DFT results

In the lab, ZrSiTe (P4/nmm) shows a volume of 21.66 Å³/atom (295 K, diffraction). We ran r2SCAN+rVV10 on ZrSiTe (I4/mmm) and found that its atomic volume is 22.9 Å³/atom.
When hexagonal KZnSb (P6₃/mmc, hexagonal) is calculated with DFT-HSE06, the computed Eg (direct) is 1.33 eV.
We ran r2SCAN+rVV10 on SnGe2Te3 (P3m1) and found that its atomic volume is 28.7 Å³/atom.
We ran r2SCAN+rVV10 on ZrTe3 (P21/m) and found that its minimum plasma frequency over all directions is 0.75 eV, its largest principal value of the plasma frequency tensor is 5.19 eV, its rms Fermi velocity is 6.24 10⁵ m/s, its resistivity × mean free path (ρλ) is 32.7 10⁻¹⁶ Ω m², its ρ × λ (best axis) is 15.1 10⁻¹⁶ Ω m² and its ρλ along the worst axis is 308.3 10⁻¹⁶ Ω m².
When tetragonal KCuMnSe₂ (I4̄m2, tetragonal) is calculated with r2SCAN+rVV10, averaged at 300 K, the direction-averaged hole mass is 1.06 m_e.
When tetragonal CaNiGeH (P4/nmm, tetragonal) is calculated with DFT-PBEsol, the line resistivity at 8 nm linewidth and 300 K (square cross-section) is 25.2 μΩ·cm.
When trigonal Li₂ZnMo₂N₄ (P3̄m1, trigonal) (temperature: 300) is calculated with DFT-r2SCAN, the κL along c at 300 K (r2SCAN-BTE) is 1.90 W/(m K).
We ran DFT-r2SCAN on tetragonal Ba₈HfSn₇O₂₄ (I4/mmm, tetragonal) and found that its largest principal effective mass of holes is 2.00 m_e, its splitting between the top two valence bands at the VBM is 0.00 eV, its minimum energy separation to the next conduction band for states near the CBM is 2.76 eV, its smallest separation ΔE_min to the next band for near-edge hole states is 0.00 eV, its energy of the lowest opposite-spin conduction state above the conduction band minimum is 0.00 eV and its energy separation between the VBM and the opposite-spin valence band edge is 0.00 eV.
We ran DFT-r2SCAN on tetragonal RbReO₄ (I4̄2m, tetragonal) and found that its high-frequency dielectric constant is 2.32, its frequency of the lowest Γ-point optical mode is 69 cm-1 and its highest zone-centre vibrational frequency including the LO shift is 986 cm-1.
When rhombohedral Y₃AsS₂ (R3̄m, rhombohedral) is calculated with DFT-r2SCAN, the spectral width of the hyperbolic region is 0.00 eV, the CIELAB chroma C*ab is 17, the L* is 51, the a* (+ red, − green) is 16, the CIE b* is -7 and the smallest eigenvalue of the plasma frequency tensor is 3.64 eV.
When tetragonal BaSr₂TiO₅ (P4/mmm, tetragonal) is calculated with r2SCAN, of the electrons alone, at long wavelengths, the refractive index is 2.081 and the Δn is 0.038.
We ran DFT-PBEsol on MgAl2 (I4/mmm) and found that its atomic volume is 18.0 Å³/atom.
When tetragonal LuCu₂Ge₂ (I4/mmm, tetragonal) is calculated with DFT-r2SCAN, the net spin moment is 0.00 μB/atom.
We ran r2SCAN+rVV10 on (H3O)Ge2HBr2 (P3m1) and found that its volumetric mass density is 3.36 g/cm³ and its crystal binding energy relative to isolated atoms is 3.07 eV/atom.
Measurements on Ti3SiC2 (P63/mmc) find a volume of 12.06 Å³/atom (diffraction). We ran DFT-r2SCAN on Ti3SiC2 (P63/mmc) and found that its atomic volume is 12.0 Å³/atom.
Experimentally, Pd5SbAs (Fd-3m) has a volume of 16.53 Å³/atom (diffraction). We ran DFT-r2SCAN on tetragonal Pd₅SbAs (P4/mmm, tetragonal) and found that its atomic volume is 16.4 Å³/atom.